Calculated properties

Formula, Space group, Case, Functional, Result, lab value
CuRhAl, Pmmm, -, GGA-PBEsol, volume 15.7 Å³ per atom, -
L10 NiFe, -, (001) plane strained biaxially by -2.4%, GGA-PBEsol, lattice constant a 2.417 Å; lattice constant c 3.625 Å; density 8.984 g/cm³; mean distance to the nearest neighbour 2.417 Å; shortest distance from Ni to its first shell of neighbours 2.417 Å; longest distance from Ni to its first shell of neighbours 2.491 Å, "unstrained NiFe (tetrataenite, P4/mmm): a = 2.533, c = 3.582 Å (X-ray diffraction), density = 8.275 g/cm³ (calculated from cell)"
Zn2GaIn3O8, R-3m, "+2.4% biaxial strain in the (0001) plane, other dimensions held", r²SCAN, mean distance to the nearest neighbour 2.069 Å; shortest distance from Zn to its first shell of neighbours 1.982 Å; longest distance from Zn to its first shell of neighbours 2.102 Å, -
LaYLu2O6, R32, -, MACE-MPA-0 (machine-learned potential), formation energy -3.65 eV per atom, -
BaMn3Ni4O12, Im-3, -, PBE+U, largest spin moment on one atom 3.900 μB, -
TiMo, Pm-3m, -, DFT-LDA, density of states within about 0.2 eV of the Fermi level 1.592 states/eV per atom; mean Fermi velocity 4.526 10⁵ m/s; energy relative to the Cmme structure -39.54 meV/atom, -
cubic Na3SbSe4, I-43m, -1% biaxial strain in the (001) plane, MACE-MPA-0 (machine-learned potential), volume 27.0 Å³ per atom, unstrained Na3SbSe4 (I-43m): volume = 26.38 Å³/atom (diffraction)
Pb3Ti2S7, I4/mmm, -, r²SCAN, density of states within about 0.4 eV of the Fermi level 0.107 states/eV per atom, -
rutile titanium(IV) oxide, P42/mnm, uniaxial [001] strain of +2.4%, Buckingham (force field), volume 10.2 Å³ per atom, unstrained TiO2 (P42/mnm): volume = 10.39 Å³/atom (diffraction)
red copper oxide, Pn-3m, uniaxial [111] strain of +1.5%, GW (G₀W₀@PBE), theoretical band gap 1.22 eV, "unstrained Cu2O (cuprite, Pn-3m): band gap = 2.1 eV"
B1 zirconium(III) nitride, -, -, r2SCAN+rVV10, volume 12.0 Å³ per atom, volume = 11.99 Å³/atom (diffraction)
ordered WS1.2Se0.8, Cm, (001) plane strained biaxially by -1.6%, r2SCAN+D3(BJ), lattice constant a 15.56 Å; lattice constant b 3.172 Å; lattice constant c 11.34 Å; density 8.478 g/cm³; mean distance to the nearest neighbour 2.431 Å; shortest distance from W to its first shell of neighbours 2.397 Å, -
LiFeMo2O8, P-1, -, r²SCAN, largest spin moment on one atom 4.140 μB, "ordered moment = 4.23 μB (for Fe, 1.5 K, neutron powder diffraction)"
Bi3InN4, Pm-3m, -, DFT-LDA, density 10.79 g/cm³; mean distance to the nearest neighbour 2.485 Å; lattice constant a 4.969 Å; mean distance from the Bi site to its 6 nearest neighbours 2.485 Å, -
NaGdTi2O6, Pmn21, -, PBE+U, volume 11.5 Å³ per atom, -
Ag3SBr, R32, -, DFT-LDA, energy relative to the R3 structure 39.10 meV/atom, -
Hf2ZrGeO8, Pmm2, -, GGA-PBEsol, formation energy -3.01 eV per atom, -
CdMnV2O6, Pc, -, PBE+U, lattice constant a 7.705 Å; lattice constant b 5.281 Å; lattice constant c 5.340 Å; β of the conventional cell 90.10 °, -
Sc3C2F, P-3m1, "P-3m1 ordered phase, 17% dissimilar pairs", r2SCAN+rVV10, density of states within about 0.4 eV of the Fermi level 0.476 states/eV per atom, -
Ir2CoAl3, C2/m, +2.4% uniaxial strain along [010], GGA-PBEsol, lattice constant a 12.45 Å; lattice constant b 4.258 Å; lattice constant c 7.175 Å; density 11.23 g/cm³; mean distance to the nearest neighbour 2.500 Å; shortest distance from Al to its first shell of neighbours 2.467 Å, -
sinoite (disilicon dinitride oxide), -, at 20 GPa, HSE, theoretical band gap 7.21 eV, -
GeSi2, P-3m1, -, GGA-PBEsol, lattice constant a 3.892 Å; lattice constant c 9.531 Å; density 3.421 g/cm³; mean distance to the nearest neighbour 2.368 Å, -
Fe2Pt3Ni3, Cmmm, at 10 GPa, MACE-MPA-0 (machine-learned potential), volume 12.7 Å³ per atom, -
fcc nickel, -, (111) plane strained biaxially by +1.6%, GGA-PBEsol, theoretical band gap 0.00 eV, "unstrained Ni (Fm-3m): band gap = 0 eV (a metal, no gap)"
lanthanum monoarsenide, F-43m, -, PBE+D3(BJ), energy relative to the rocksalt structure 596.1 meV/atom, -
PtAu, P-6m2, uniaxial [0001] strain of -1%, MS2, volume 15.8 Å³ per atom, -
L10 CoPt, -, -, vdW-DF, density of states within about 0.2 eV of the Fermi level 1.266 states/eV per atom; mean Fermi velocity 3.458 10⁵ m/s; spin polarisation near the Fermi level -69.15 %; largest spin moment on one atom 1.920 μB, "ordered moment = 1.7 μB (for Co, on a powder)"
TiSn2S3Se3, P3m1, at 0.5 GPa, GGA-PBE, density of states within about 0.2 eV of the Fermi level 0.094 states/eV per atom, -
Lu2ZnS4, Fd-3m, constrained to the Lu2CdS4 lattice, HSE06@PBE, theoretical band gap 1.82 eV, "unstrained Lu2ZnS4 (olivine type, Pnma): band gap = 3.7 eV"
AgTlSe, Pnma, constrained to the AgTlTe lattice, r²SCAN, shear modulus (Hill average) 12.37 GPa; Young's modulus (Hill average) 31.77 GPa; Poisson's ratio (Hill average) 0.284; longitudinal speed of sound in a polycrystal 2.323 km/s; transverse speed of sound in a polycrystal 1.276 km/s; elastic Debye temperature 138.7 K, -
silicon(IV) oxide, Fd-3m, (111) plane strained biaxially by -1%, Tersoff (force field), "energy relative to the unstrained cell 1.994 meV/atom; mean in-plane stress, positive in tension -1.744 GPa", -
trilithium arsenide, Fm-3m, -, GGA-PBEsol, bulk modulus 41 GPa, -